formula & space group & system & measured & method & remark & volume [Å³/atom] \\
\hline
Al$_{2}$Zr$_{6}$PN & No. 12 & - & - & PBEsol & - & 19 \\
scandium(III) telluride (Sc$_{2}$Te$_{3}$) & No. 70 & - & volume 29.41 Å³/atom (298 K, diffraction) & PET-OMAD-S (machine-learned potential) & - & 29 \\
Al$_{3}$Tl$_{4}$AgBa$_{2}$ & No. 115 & - & - & HSE06 & - & 28 \\
Ni$_{2}$PtIrSi$_{5}$ & No. 44 & - & - & r2SCAN & - & 14 \\
Ge$_{5}$SnSe$_{4}$Te$_{2}$ & No. 25 & - & - & LDA & - & 24 \\
Sr$_{2}$OTe & No. 129 & - & - & HSE06 & - & 27 \\
BiLaCa$_{2}$O$_{6}$ & No. 148 & - & - & HSE06 & - & 15 \\
MgCuF6 & C2/m & - & - & SevenNet-0 (machine-learned potential) & doubtful: it relaxed to a cell whose proportions differ from the given one's by over 8% & 14 \\
Sn2HgZn2Se5 & R3m & - & - & r2SCAN & - & 29 \\
PtZn & Pmmn & - & PtZn (P4/mmm): volume 14.40 Å³/atom (diffraction) & HSE06 & - & 15 \\
xenon (Xe) & No. 225 & at 2 gigapascals & - & r2SCAN+D3(BJ) & - & 47 \\
NiCo$_{2}$Fe$_{5}$ & No. 160 & - & - & PBEsol & - & 11 \\